In the lab, PbSe (Fm-3m) shows a cohesive energy of 523 kJ/mol (heats of formation). In the lab, PbSe (rock-salt, Fm-3m) shows a density of 8.27 g/cm³. We ran r2SCAN+rVV10 on PbSe (R3m) and found that its calculated density is 7.33 g/cm^3, its formation energy with respect to competing phases is 171 meV/atom and its cohesion energy is 3.40 eV per atom.
Measurements on Ge3 Sm2 Zn6 (P-62m) find a volume of 18.48 Å³/atom (diffraction). When Ge3 Sm2 Zn6 (P6̄2m) is calculated with r²SCAN, the average volume per atom is 18.2 A^3/atom.
When Fe2 O6 Si1 (P312) is calculated with r2SCAN+U, the highest magnetic moment on any atom is 4.05 μ_B, the saturation magnetization is 0.00 T and the energy change from FM to the most stable non-FM ordering is -33 meV per magnetic atom.
When F4 Li1 Ni1 (C2/m) is calculated with r2SCAN+U, the highest magnetic moment on any atom is 0.94 μ_B, the saturation magnetization is 0.00 T and the energy change from FM to the most stable non-FM ordering is -4 meV per magnetic atom.
When Ba1 Mg1 O8 S2 (P3̄) is calculated with HSE06, the calculated band gap is 8.08 eV.
We ran HSE06 on Cs2 Mg1 Se4 Si1 (I4̄2m) and found that its calculated direct gap E_g^dir is 3.77 eV.
When Ba1 Bi1 Br1 O2 (P4/mmm) is calculated with r2SCAN+rVV10, the E_form is -2.06 eV per atom.
When Fe3 Ge1 N1 (P4̄m2) is calculated with r²SCAN, the average volume per atom is 11.5 A^3/atom.
We ran r²SCAN on the (010) surface of Ca2TiO4 (Pnma) and found that its ionization potential is 4.69 eV.
We ran r²SCAN on Hg2 Mn1 Tl2 (C2/m) and found that its highest magnetic moment on any atom is 4.35 μ_B, its saturation magnetization is 0.00 T, its spin polarization ratio at the Fermi energy (absolute value) is 0.0 % and its energy change from FM to the most stable non-FM ordering is -23 meV per magnetic atom.
We ran HSE06 on Sb1 Se2 Th1 (P3̄m1) and found that its calculated band gap is 1.05 eV.
We ran PBE on Ag2 Ge2 U1 (I4/mmm) and found that its average volume per atom is 20.0 A^3/atom.